DFT results

compound	symmetry	system	theory	volume [Å³/atom]	lab value
tungsten molybdenum silicide (WMoSi4)	#12	-	DFT (PBE)	13.7	-
Ti2GeO6	C222	-	PBE+U	19.6	-
alpha-Si3N4	-	(0001)-plane biaxial strain: -2%	DFT (PBEsol)	10.3	unstrained Si3N4 (P31c): volume = 10.49 Å³/atom (diffraction)
cubic Li3Sb	-	-	SCAN	17.5	volume = 17.64 Å³/atom (diffraction)
molybdenum chromium nitride (Mo3CrN4)	#187	-	r²SCAN+SOC	9.5	-
Sn4S3Se	#44	ε_[100] = -1%, uniaxial	DFT-LDA	23.1	-
21R-SiC	-	-	MACE-MPA-0 (machine-learned potential)	10.6	SiC (P3m1): volume = 10.33 Å³/atom (diffraction)
intermetallic CoAg2Al	#156	at a pressure of 15 GPa	MACE-MPA-0 (machine-learned potential)	13.9	-